DFT results

We ran DFT (PBEsol) on Hf2TaCo9 (R-3m) and found that its electronic DOS in a window of about ±0.4 eV centered on the Fermi energy is 1.396 states/eV per atom.
We ran DFT (r2SCAN) on La2IrO5 (I4/m) (at 10 GPa) and found that its electronic DOS in a window of about ±0.4 eV centered on the Fermi energy is 0.549 states/eV per atom.
When Ni$_{4}$AgPdSn$_{8}$ (C2/m, No. 12) (-1% (001) biaxial strain) is calculated with DFT-LDA, the electronic DOS in a window of about ±0.4 eV centered on the Fermi energy is 0.373 states/eV per atom.
We ran rev-vdW-DF2 on TiMo$_{2}$TaO$_{8}$ (P$\bar{6}$m2, No. 187) and found that its electronic DOS in a window of about ±0.4 eV centered on the Fermi energy is 0.270 states/eV per atom, its spin polarization near E$_{F}$ is -12.68 % and its maximum local spin moment is 0.335 μ_B.
When Nb$_{3}$TiSi$_{2}$Sn$_{2}$ (P$\bar{6}$m2, No. 187) is calculated with HSEsol, the electronic DOS in a window of about ±0.4 eV centered on the Fermi energy is 0.421 states/eV per atom.
When CaCu4P2 (P42/mnm) is calculated with DFT (r2SCAN), the electronic DOS in a window of about ±0.4 eV centered on the Fermi energy is 0.180 states/eV per atom.
We ran rev-vdW-DF2 on SnPt$_{3}$Se$_{8}$ (P$\bar{3}$m1, No. 164) and found that its electronic DOS in a window of about ±0.4 eV centered on the Fermi energy is 0.248 states/eV per atom.
When CaMn$_{2}$P$_{2}$ (I4/mmm, No. 139) (AFM, alternating (100) planes) is calculated with DFT (PBEsol), the electronic DOS in a window of about ±0.4 eV centered on the Fermi energy is 1.004 states/eV per atom, the maximum local spin moment is 0.003 μ_B and the energy difference ΔE with respect to the ferromagnetically initialised state is 49.01 meV per Mn atom. As measured, CaMn2P2 (P-3m1) has an ordered moment of 4.2 μB (single crystal, for Mn, 6 K, single-crystal neutron diffraction).
We ran DFT (r2SCAN) on Sc2In3YSb6 (P3m1) and found that its electronic DOS in a window of about ±0.4 eV centered on the Fermi energy is 0.405 states/eV per atom.
We ran HSE06+D3(BJ) on Hf$_{3}$SnSe$_{8}$ (R$\bar{3}$m, No. 166) and found that its electronic DOS in a window of about ±0.4 eV centered on the Fermi energy is 0.122 states/eV per atom.
When Ba$_{7}$ScBi$_{2}$O$_{2}$ (I4/mmm, No. 139) is calculated with DFT (r2SCAN), the electronic DOS in a window of about ±0.4 eV centered on the Fermi energy is 0.764 states/eV per atom.
When Cr$_{5}$Ge$_{3}$C (P6$_{3}$/mcm, No. 193) (-3.6% strain applied along the [0001] axis) is calculated with DFT (r2SCAN), the electronic DOS in a window of about ±0.4 eV centered on the Fermi energy is 0.688 states/eV per atom, the spin polarization near E$_{F}$ is 23.35 % and the maximum local spin moment is 2.098 μ_B.
When diiron boride (I4/mcm, No. 140) (120° magnetic spiral) is calculated with DFT-LDA, the electronic DOS in a window of about ±0.4 eV centered on the Fermi energy is 1.324 states/eV per atom, the maximum local spin moment is 0.822 μ_B and the relative energy ΔE (FM start = 0) is 54.86 meV per Fe atom. Measurements on Fe2B (tetragonal CuAl2-type, I4/mcm) find an ordered moment of 1.9 μB (for Fe).
When W$_{4}$Te$_{7}$S (Pm, No. 6) is calculated with optB88-vdW, the electronic DOS in a window of about ±0.4 eV centered on the Fermi energy is 0.269 states/eV per atom.
When molybdenum monocarbide (P6$_{3}$/mmc, No. 194) (in the unit cell of MoN) is calculated with DFT-LDA, the electronic DOS in a window of about ±0.4 eV centered on the Fermi energy is 0.337 states/eV per atom.
We ran DFT (PBEsol) on Mg$_{4}$Sc$_{6}$HfZr (I4/mmm, No. 139) (-2% (001) biaxial strain) and found that its electronic DOS in a window of about ±0.4 eV centered on the Fermi energy is 1.137 states/eV per atom and its average in-plane normal stress (+ tensile, − compressive) is -1.452 GPa.
We ran DFT (PBEsol) on Au$_{9}$Li$_{2}$Cu (Cmmm, No. 65) and found that its electronic DOS in a window of about ±0.4 eV centered on the Fermi energy is 0.268 states/eV per atom, its VRH shear modulus G is 30.24 GPa, its Young's modulus (Voigt–Reuss–Hill average) is 84.21 GPa, its Poisson's ratio (Voigt–Reuss–Hill average) is 0.393, its polycrystalline P-wave velocity is 3.235 km s⁻¹ and its transverse wave speed c$_{T}$ in a polycrystalline solid is 1.360 km s⁻¹.
When TiV$_{3}$S$_{2}$Se$_{4}$Te$_{2}$ (P3m1, No. 156) is calculated with r2SCAN+rVV10, the electronic DOS in a window of about ±0.4 eV centered on the Fermi energy is 0.409 states/eV per atom, the spin polarization near E$_{F}$ is 17.80 % and the maximum local spin moment is 1.205 μ_B.
We ran hybrid DFT (HSE06) on Ti6C5S (C2/m) (at 9 GPa) and found that its electronic DOS in a window of about ±0.4 eV centered on the Fermi energy is 0.211 states/eV per atom.
We ran DFT-LDA on CoHgF$_{2}$ (R$\bar{3}$m, No. 166) (up-up-down-down spin configuration) and found that its electronic DOS in a window of about ±0.4 eV centered on the Fermi energy is 0.876 states/eV per atom, its maximum local spin moment is 2.379 μ_B and its relative energy vs. the run started with all spins parallel is 135.4 meV per Co atom.
When SrLi2SiTe4 (P-421m) is calculated with DFT (PBEsol) (remark: doubtful), the electronic DOS in a window of about ±0.4 eV centered on the Fermi energy is 0.371 states/eV per atom.
We ran r2SCAN+SOC on TiNb$_{11}$ (Cmmm, No. 65) (-1% strain applied along the [100] axis) and found that its electronic DOS in a window of about ±0.4 eV centered on the Fermi energy is 1.411 states/eV per atom.
We ran DFT (PBEsol) on VFeAu$_{4}$ (Cmmm, No. 65) (remark: doubtful) and found that its electronic DOS in a window of about ±0.4 eV centered on the Fermi energy is 0.835 states/eV per atom, its VRH shear modulus G is 42.86 GPa, its Young's modulus (Voigt–Reuss–Hill average) is 118.4 GPa, its largest normal-mode wavenumber at the simulation cell's Brillouin-zone center is 255.5 cm⁻¹, its maximum local spin moment is 2.734 μ_B and its Poisson's ratio (Voigt–Reuss–Hill average) is 0.381.
We ran DFT (PBEsol) on Mg4Zr4CuPd7 (Cm) and found that its electronic DOS in a window of about ±0.4 eV centered on the Fermi energy is 0.645 states/eV per atom.